Computed values

Within r2SCAN+U+rVV10, MnCrSeO₆ in P2₁2₁2 is found to have a volume of 12 Å³/atom.
Within r2SCAN+U, Bi5Fe2O12 in C2/m is found to have a volume of 14 Å³/atom.
Ge₃TeSe₂ in Cmc2₁ was studied in HSE06+D3, where its volume equals 24 Å³/atom.
tetradymite-type Sb₂Te₂Se was studied in r2SCAN+rVV10, where its volume equals 31 Å³/atom. Experimentally, it has a volume of 30.32 Å³/atom (302 K, diffraction).
Na₄Ni₅O₁₀ in P1̄ was studied in r2SCAN+U+rVV10, where its volume equals 10 Å³/atom.
TaRuPd₂ in P4/mmm was studied in r2SCAN meta-GGA, where its volume equals 15 Å³/atom.
Mo₂₄InSi₇ in Im3̄ was studied in r2SCAN meta-GGA, where its volume equals 15 Å³/atom.
Si₄AsTe₅ in Immm was studied in r2SCAN+rVV10, where its volume equals 24 Å³/atom.
Within r2SCAN meta-GGA, La₂AlTe in Cmcm is found to have a volume of 32 Å³/atom.
Within r2SCAN meta-GGA, Mg₃₂WPt₁₆Sn₁₅ in Fmm2 is found to have a volume of 19 Å³/atom.
Within HSE06 hybrid DFT, Lu(SeO₃)F in P2₁/c is found to have a volume of 13 Å³/atom.
Within r2SCAN+rVV10, ordered Bi₂Te₁.₅Se₁.₅ in R3m is found to have a volume of 32 Å³/atom.
Within r2SCAN+rVV10, InAsO₃ in R3m is found to have a volume of 15 Å³/atom.
Bi₂CoFeO₆ in P4mm was studied in r2SCAN meta-GGA, where its volume equals 13 Å³/atom.
Cs₂Pd(IO₃)₆ in R3̄ was studied in r2SCAN meta-GGA, where its volume equals 17 Å³/atom.
Within r2SCAN+rVV10, La₂FeN₃ in Immm is found to have a volume of 15 Å³/atom.
alpha-Cd₃TeO₆ was studied in r2SCAN meta-GGA, where its volume equals 13 Å³/atom.
Within r2SCAN+rVV10, BiInTe in P3̄m1 is found to have a volume of 37 Å³/atom.
ScIr₂In in Fm3̄m was studied in r2SCAN meta-GGA, where its volume equals 17 Å³/atom.
ReCu₄₈Sn₁₅ in Fmm2 (NSP calculation) was studied in r2SCAN meta-GGA, where its volume equals 14 Å³/atom.
Ba15MgO4F24 in Cm was studied in PBE0, where its volume equals 21 Å³/atom.
Within r2SCAN meta-GGA, hydroxylborite (Mg₃(BO₃)(OH)₃) is found to have a volume of 8 Å³/atom. When it is measured, the volume is 8.27 Å³/atom (diffraction).
Within r2SCAN+rVV10, SrGeN₂ in P2₁/c is found to have a volume of 15 Å³/atom.
X1-Lu₂SiO₅ was studied in r2SCAN+rVV10, where its volume equals 12 Å³/atom. In the lab, it shows a volume of 12.04 Å³/atom (diffraction).